Task: estimate the PBEsol result for Ga2Al2N3Sb in Cmm2.
Answer: E_f -0.28 eV atom⁻¹

Q: What does LDA give for BaHOBr in P3m1?
A: The average volume per atom is 20.0 Å^3/atom.

Q: What does r2SCAN give for InAlWO6 in P-31c (+1% (0001) biaxial strain)?
A: The lowest ω_opt(Γ) (< 0 if imaginary) is 103.8 1/cm, the ε∞ (isotropic average) is 4.638, the directionally averaged long-wavelength refractive index is 2.154 and the signed birefringence (nε − nω) is -0.124.

Task: estimate the optB88-vdW result for LuSe2 in C2/m.
Answer: average volume per atom 25.5 Å^3/atom

Q: What does r2SCAN give for ZrTiTa2Mo6 in Amm2 (-0.5% biaxial strain in the (001) plane)?
A: The largest Mo–ligand distance in the first coordination shell is 3.282 Å and the strain along the (001) plane normal is 0.490 %.

Task: estimate the r2SCAN+rVV10 result for SnC2N2S2 in P-1 (remark: without LO-TO splitting).
Answer: highest optical phonon frequency at Γ 2146 1/cm

Q: What does r2SCAN+SOC give for NbZrTa2Si2 in I4mm?
A: The N(E) within ~0.2 eV of EF is 0.328 states/eV per atom.

Task: estimate the PBEsol result for K2PtS2 in Cmc21.
Answer: static εr 9.1

Q: What does r2SCAN+SOC give for Ca4TaSbN6 in C2?
A: The average volume per atom is 15.7 Å^3/atom.

Task: estimate the HSE12s result for D019 MoIr3.
Answer: average volume per atom 14.0 Å^3/atom
When MoIr3 (P63/mmc) is measured, the volume is 14.29 Å³/atom (diffraction).

Q: What does HSE06 give for CaNiZn4 in P-6m2 (remark: doubtful: it includes the strain energy of another functional's geometry)?
A: The E_f is -0.23 eV atom⁻¹.

Q: What does vdW-DF2 give for Heusler MnRh2Al?
A: The total magnetic moment per atom is 1.03 μB/atom.

Q: What does r2SCAN give for CdNiSnSe4 in I-4 (remark: not the ground state)?
A: The total magnetic moment per atom is 0.29 μB/atom.

Q: What does MACE-MPA-0 (machine-learned potential) give for CoB in Cmcm (strained +3.38% in shear between [010] and [100]) (remark: without LO-TO splitting)?
A: The highest optical phonon frequency at Γ is 669 1/cm.

Q: What does PBEsol give for KInS2 in I-4m2?
A: The calculated band gap is 1.50 eV.

Q: What does r2SCAN give for Si4GeSn3 in Pmm2 (+0.8% biaxial strain in the (010) plane)?
A: The lowest ω_opt(Γ) (< 0 if imaginary) is 69.50 1/cm.

Task: estimate the PBEsol result for Cd2SnS4 in I-42m.
Answer: c33 39.55 GPa, c44 21.81 GPa, maximum zone-centre vibrational frequency of the computational cell 341.4 1/cm, ν (Hill average) 0.293, polycrystalline P-wave velocity 3.213 km/s and polycrystalline shear wave velocity 1.738 km/s

Task: estimate the LDA result for Sr3OS2 in P-3m1.
Answer: lowest ω_opt(Γ) (< 0 if imaginary) 87.04 1/cm, ε∞ (isotropic average) 4.876, directionally averaged long-wavelength refractive index 2.208 and signed birefringence (nε − nω) -0.005

Q: What does rVV10 give for A15 V3Ge (-1.5% [001] uniaxial strain)?
A: The N(E) within ~0.2 eV of EF is 1.525 states/eV per atom, the E_strain is 1.480 meV per atom and the uniaxial stress (tension positive) is -2.644 GPa.

Task: estimate the HSE06 result for K2GeCl6 in I4/m (strained +4.5% in shear between [100] and [001]).
Answer: calculated band gap 3.37 eV

Task: estimate the r2SCAN result for W2CrSi2C5 in P3m1.
Answer: total magnetic moment per atom 0.17 μB/atom

Task: estimate the r2SCAN+D3(BJ) result for VNb5N6 in P-62m.
Answer: average volume per atom 10.2 Å^3/atom

Q: What does AM05 give for ZnSnAsSb in I212121 (remark: doubtful: it includes the strain energy of another functional's geometry)?
A: The E_f is -0.07 eV atom⁻¹.

Task: estimate the PBEsol result for SnZrCl6 in R-3 (-0.8% uniaxial strain along [0001]) (remark: without LO-TO splitting).
Answer: highest optical phonon frequency at Γ 321 1/cm